Computed values

| formula | space group | case | theory | remark | computed band gap [eV] | expt. |
|---|---|---|---|---|---|---|
| wurtzite GaAs | P63mc | -2.25% uniaxial strain along [11-20], other dimensions held | HSE06@PBE | - | 1.4 | GaAs (phase not stated): band gap 1.43 eV (low-temperature grown) |
| hexagonal CoNi | #194 | on the lattice of CoCu | rSCAN | - | 0.0 | - |
| orthorhombic PdNiGe2 | #31 | +3% uniaxial strain along [001] | DFT (PBE) | - | 0.0 | - |
| wurtzite GaSb | #186 | - | B3LYP | doubtful: the run may have ended in a false, metastable or unconverged electronic or spin state | 0.0 | GaSb (P63mc): band gap 0.84 eV (nanostructure, monochromated valence EELS onset) |
| trigonal TiSiC2 | #156 | P3m1 order with 25% unlike pairs | HSE06 hybrid DFT | - | 1.7 | - |
| trigonal ordered W0.5Mo0.5S0.75Se1.25 | #156 | - | HSE06@PBE | - | 1.0 | - |
| trigonal ordered Ga0.5Al0.5As | #156 | - | HSE06@PBE | - | 1.5 | - |
| Cd2SSe | P3m1 | on the lattice of Hg2SSe | DFT (PBE) | - | 0.7 | - |
| GaAlPSb | P3m1 | +3% biaxial strain in the (0001) plane, other dimensions held | PBE+D3(BJ) | - | 0.0 | - |
| rhombohedral PbSc2ZrO6 | #155 | - | DFT (PBEsol) | - | 2.3 | - |
| rhombohedral Cs2LiScCl6 | #166 | +3.6% biaxial strain in the (10-10) plane, other dimensions held | WC | - | 3.8 | - |
| GeBi2Se2Te2 | - | freestanding sheet | r2SCAN meta-GGA | doubtful: the gap is so narrow that the bands may be crossed or inverted | 0.1 | - |
| orthorhombic RuV2WO10 | #31 | +1% biaxial strain in the (001) plane | r2SCAN meta-GGA | - | 0.0 | - |
| orthorhombic In2GaSb2Bi | #44 | -4.5% uniaxial strain along [001] | DFT (PBEsol) | - | 0.0 | - |
| monoclinic ordered Sn0.5Si0.5Se2 | #3 | - | PBE0 | - | 2.5 | - |
| trigonal Ti3GeO8 | #156 | +2% biaxial strain in the (11-20) plane | PBE0 | - | 5.7 | - |